Computed values

Compound; Space group; Theory; Result; experimental value
zincblende TeZn; -; PBE+D3; formation energy -0.38 eV atom⁻¹; formation enthalpy = -119.2 kJ/mol (zincblende, 298 K)
KAg11V4O16; Pbca; revPBE; calculated band gap 1.20 eV; -
CInTi₂ MAX phase; -; LAK; formation energy -0.70 eV atom⁻¹; -
LuNi; Pnma; BLYP; formation energy -0.60 eV atom⁻¹; formation enthalpy = -95 kJ/mol (give or take 0.023, by high-temperature direct synthesis calorimetry)
reedmergnerite (BNaO₈Si₃); -; r²SCAN+rVV10; atomization energy per atom 6.34 eV atom⁻¹; -
C15 LaPt₂; -; r²SCAN+rVV10; V/N 19.7 Å³ per atom; volume = 19.58 Å³/atom (diffraction)
rocksalt ClLi; Fm3̄m; GGA-PBE; "maximum phonon frequency at Γ with the non-analytical term correction 383 cm⁻¹; ωLO(Γ) 383 cm⁻¹"; zone-centre LO phonon = 398 cm⁻¹ (derived from TO frequency and measured dielectric constants, Lyddane-Sachs-Teller relation)
Cu₂O₅S₂Sc₂Sr₃; I4/mmm; GGA-PBEsol; formation energy -2.48 eV atom⁻¹; -